Task: estimate the PBEsol result for cubic RuMnCrAs in F-43m (remark: doubtful).
Answer: density of electronic states g(E) within roughly 0.2 eV on either side of the Fermi level 0.389 states/eV per atom, average Fermi velocity 2.334 10⁵ m/s, spin polarization near the Fermi level 83.59 %, Hill-averaged shear modulus GH 78.74 GPa, isotropic Young's modulus in the Voigt–Reuss–Hill (VRH) scheme 209.9 GPa and C11 307.7 GPa

Task: estimate the rev-vdW-DF2 result for orthorhombic CuRhCa3 in Pmmn (remark: doubtful).
Answer: density of electronic states g(E) within roughly 0.2 eV on either side of the Fermi level 0.555 states/eV per atom

Task: estimate the vdW-DF-cx result for a (110) surface slab of Ca3Sr4 (about 10 Å thick ({110} on the underlying cubic axes), with Y for the outermost Ca).
Answer: density of electronic states g(E) within roughly 0.2 eV on either side of the Fermi level 1.507 states/eV per atom

Q: What does N12 give for the (100) surface of Pt7Sn3 in C2/m (15.2 Å film)?
A: The density of electronic states g(E) within roughly 0.2 eV on either side of the Fermi level is 0.344 states/eV per atom.

Task: estimate the PBEsol result for the (110) surface of tetragonal FeRu2Nb in P4/mmm (6.6 Å film).
Answer: density of electronic states g(E) within roughly 0.2 eV on either side of the Fermi level 1.033 states/eV per atom, spin polarization near the Fermi level -0.34 % and highest spin magnetic moment among all atomic sites 2.955 Bohr magnetons

Q: What does r2SCAN+SOC give for the (111) surface of TaH2 in Fm-3m (20.8 Å film)?
A: The density of electronic states g(E) within roughly 0.2 eV on either side of the Fermi level is 0.329 states/eV per atom.

Q: What does optB86b-vdW give for the (110) surface of LaYRuCu in F-43m (12.2 Å film)?
A: The density of electronic states g(E) within roughly 0.2 eV on either side of the Fermi level is 0.661 states/eV per atom.

Q: What does PBEsol give for the (110) surface of NaCl-type RuH (9.8 Å film)?
A: The density of electronic states g(E) within roughly 0.2 eV on either side of the Fermi level is 0.749 states/eV per atom.

Q: What does LDA give for the (010) surface of Zr2Co2Al in Immm (7.8 Å film)?
A: The density of electronic states g(E) within roughly 0.2 eV on either side of the Fermi level is 0.704 states/eV per atom.

Q: What does LDA give for the (11-20) surface of Mn2AsSb in P-6m2 (7.5 Å film)?
A: The density of electronic states g(E) within roughly 0.2 eV on either side of the Fermi level is 0.706 states/eV per atom, the spin polarization near the Fermi level is -14.23 % and the highest spin magnetic moment among all atomic sites is 3.307 Bohr magnetons.

Q: What does WC give for the (110) surface of cubic IrRuMgGe in F-43m (4.3 Å film)?
A: The density of electronic states g(E) within roughly 0.2 eV on either side of the Fermi level is 1.437 states/eV per atom.

Task: estimate the WC result for the (100) surface of tetragonal InNi2La2 in P4/mbm (11.3 Å film).
Answer: density of electronic states g(E) within roughly 0.2 eV on either side of the Fermi level 0.795 states/eV per atom

Q: What does PBEsol give for a (010) surface slab of Cu2NiTi (about 8 Å thick (on the ordered crystal's own axes))?
A: The density of electronic states g(E) within roughly 0.2 eV on either side of the Fermi level is 0.768 states/eV per atom.

Q: What does r2SCAN give for the (110) surface of tetragonal Al5Ni4Ti in P4/mmm (8.0 Å film)?
A: The density of electronic states g(E) within roughly 0.2 eV on either side of the Fermi level is 0.546 states/eV per atom.

Q: What does HSE06 give for orthorhombic AlGaNAs in P2221?
A: The density of electronic states g(E) within roughly 0.2 eV on either side of the Fermi level is 0.102 states/eV per atom.

Task: estimate the HSE06 result for the (001) surface of orthorhombic Co6Fe5Si in Immm (17.7 Å film).
Answer: density of electronic states g(E) within roughly 0.2 eV on either side of the Fermi level 0.157 states/eV per atom, spin polarization near the Fermi level 62.20 % and highest spin magnetic moment among all atomic sites 3.436 Bohr magnetons

Task: estimate the rMS-RPBEl result for the (100) surface of tetragonal Zr4Mg5 in I4/mmm (9.8 Å film) (remark: doubtful).
Answer: density of electronic states g(E) within roughly 0.2 eV on either side of the Fermi level 0.702 states/eV per atom

Q: What does PBEsol give for the (010) surface of monoclinic Ca2RhGeSn in C2/m (6.6 Å film)?
A: The density of electronic states g(E) within roughly 0.2 eV on either side of the Fermi level is 0.622 states/eV per atom.

Q: What does vdW-DF3-opt1 give for Zr4Cu3 in I4/mmm?
A: The density of electronic states g(E) within roughly 0.2 eV on either side of the Fermi level is 0.646 states/eV per atom.

Q: What does r2SCAN give for the (11-20) surface of rhombohedral Cu4AgPt2 in R3m (5.4 Å film)?
A: The density of electronic states g(E) within roughly 0.2 eV on either side of the Fermi level is 0.343 states/eV per atom.

Q: What does SCAN+rVV10 give for KMnSb in P4/nmm (remark: not the ground state)?
A: The density of electronic states g(E) within roughly 0.2 eV on either side of the Fermi level is 0.477 states/eV per atom, the spin polarization near the Fermi level is -55.36 % and the highest spin magnetic moment among all atomic sites is 4.168 Bohr magnetons.
Experiment gives KMnSb (P4/nmm) an ordered moment of 4.1 μB (powder, for Mn, 11 K, neutron diffraction).

Q: What does r2SCAN give for the (110) surface of monoclinic RuNb2Te4 in C2/m (7.1 Å film)?
A: The density of electronic states g(E) within roughly 0.2 eV on either side of the Fermi level is 0.515 states/eV per atom.

Task: estimate the r2SCAN result for the (10-10) surface of trigonal Pt2Nb3Ti4 in P-3m1 (7.7 Å film).
Answer: density of electronic states g(E) within roughly 0.2 eV on either side of the Fermi level 0.870 states/eV per atom

Q: What does PBEsol give for the (10-10) surface of rhombohedral Zr3N in R-3c (8.1 Å film)?
A: The density of electronic states g(E) within roughly 0.2 eV on either side of the Fermi level is 0.902 states/eV per atom.